Calculated properties

Crystal & Symmetry & Case & Method & Remark & Result & observed \\
\hline
Ga$_3$In$_2$P$_2$As$_3$ & Cm & neutral As antisite on the Ga site (next to 2 As and 2 P), 30-atom cell, from the pure elements & PBE+D3 & doubtful: it includes the strain energy of another functional's geometry & defect formation energy 1.95 eV & - \\
calcium fluoride (CaF$_2$) & Pmc2$_1$ & (010) facet, 4.2 Å film & HSE06@PBE & - & theoretical band gap 8.37 eV & bulk CaF2 (Fm-3m): band gap 12.6 eV \\
ordered Ga$_{0.8}$Al$_{0.2}$Sb & Cm & substitutional Se on the Sb site (site 3 of 5), 1 in 15 & PET-MAD-S 1.6 (machine-learned potential) & - & substitution energy -0.15 eV & - \\
MoTaN$_2$ & P6$_3$/mmc & - & PET-OMAD-S (machine-learned potential) & - & bulk modulus 334 GPa & - \\
W3MoSTe7 & Pm & sheet, 1 layer & PBE+D3(BJ) & - & mean distance to the nearest neighbour 2.679 Å; height between the outermost atoms 10.62 Å; lattice constant a 3.423 Å; lattice constant b 6.166 Å & - \\
PbSb$_2$Te$_4$ & R-3m & 2D form, 2 layers & DFT-HSE06 & - & theoretical band gap 0.65 eV & - \\
ZrTiC2 & Pmmn & (010) surface, 6.8 Å film & DFT-PBEsol & - & work function 4.17 eV & - \\
rhombohedral molybdenum disulphide & - & 2D form, 3 layers & r2SCAN+D3(BJ) & doubtful & ionization potential 5.44 eV & MoS2 (2H monolayer, P63/mmc): ionisation energy 6.02 eV (monolayer, UPS) \\
Al2TaNbO8 & Cm & - & DFT-PBE & - & mean distance from Ta to its 5 nearest neighbours 1.961 Å; mean distance from Nb to its 5 nearest neighbours 1.960 Å & - \\
Al2ScGaN4 & Cm & - & DFT (LDA) & - & hole mass (harmonic mean over directions) 0.706 m_e & - \\
clausthalite (lead selenide) & - & (001) facet, 9.4 Å film & rSCAN & - & ionization potential 4.68 eV & - \\
TaS2 & R-3m & - & DFT (LDA) & - & density of states within about 0.4 eV of the Fermi level 0.440 states/eV per atom & - \\